{"formula": "SnSi₂", "sg": "#139", "xc": "PET-OMat-S (machine-learned potential)", "V/N [Å³ per atom]": 19.8}
{"formula": "KAlRu2O6", "sg": "Imm2", "case": "+0.5% biaxial strain in the (001) plane", "xc": "DFT-PBEsol", "V/N [Å³ per atom]": 10.7}
{"formula": "ordered Sn₀.₅Si₄.₅C", "sg": "#143", "case": "(0001) in-plane biaxial strain of -2%", "xc": "PET-OMAD-S (machine-learned potential)", "V/N [Å³ per atom]": 16.5}
{"formula": "rock-salt tin monoarsenide", "xc": "DFT (LDA)", "V/N [Å³ per atom]": 22.8}
{"formula": "WCoPtNi", "sg": "#47", "xc": "DFT-PBEsol", "V/N [Å³ per atom]": 12.7}
{"formula": "Ru₂FePb", "sg": "#225", "xc": "DFT-PBEsol", "V/N [Å³ per atom]": 15.2}
{"formula": "hexagonal cadmium(II) telluride", "case": "under an applied pressure of 2 GPa", "xc": "DFT-PBEsol", "V/N [Å³ per atom]": 32.9, "experiment": "CdTe (F-43m) at ambient pressure: volume 34.01 Å³/atom (diffraction)"}
{"formula": "TiWO₅", "sg": "#107", "xc": "SevenNet-l3i5 (machine-learned potential)", "V/N [Å³ per atom]": 18.1}
{"formula": "In₄O₄SeS", "sg": "#187", "case": "(0001) in-plane biaxial strain of +1%", "xc": "AM05", "V/N [Å³ per atom]": 15.8}
{"formula": "WMo3S8", "sg": "Imm2", "case": "+3% biaxial strain in the (010) plane", "xc": "PBE+D3(BJ)", "V/N [Å³ per atom]": 18.2}
{"formula": "PbGe₂SnTe₅", "sg": "#156", "case": "under an applied pressure of 0.5 GPa", "xc": "r2SCAN+rVV10", "V/N [Å³ per atom]": 29.8}
{"formula": "Ta₄WMo₃N₈", "sg": "#12", "xc": "DFT-PBEsol", "V/N [Å³ per atom]": 10.2}
{"formula": "ScBa₂TaO₆", "sg": "#123", "case": "P4/mmm ordering, 33% unlike pairs", "xc": "DFT-r2SCAN", "V/N [Å³ per atom]": 14.1}
{"formula": "LiF", "sg": "Pm-3m", "xc": "DFT-r2SCAN", "V/N [Å³ per atom]": 7.9, "experiment": "LiF (Fm-3m): volume 8.17 Å³/atom (diffraction)"}
{"formula": "aluminium", "xc": "SevenNet-l3i5 (machine-learned potential)", "V/N [Å³ per atom]": 16.5, "experiment": "volume 16.41 Å³/atom (diffraction)"}
{"formula": "Zr₃Si₃N₈", "sg": "#146", "xc": "DFT-r2SCAN", "V/N [Å³ per atom]": 11.8}